intermetallic FeAg (P4/mmm, no. 123) by PBE -> V/N 15 Å^3/atom
YInGa4Al2N8 (Pm), -2.4% uniaxial strain along [100] by PBEsol -> hole effective mass mh* harmonically averaged over directions 0.936 m₀, ΔE vs. the undeformed cell 4.855 meV/atom, uniaxial stress (+ tensile, − compressive) -5.095 GPa
TlLaTa2O7 (P4/mmm) by SevenNet-l3i5 (machine-learned potential) -> V/N 16 Å^3/atom
fcc Au, 4 GPa by PBE -> V/N 17 Å^3/atom; vs lab value: Au (Fm-3m) at ambient pressure: volume 16.88 Å³/atom (293 K, diffraction)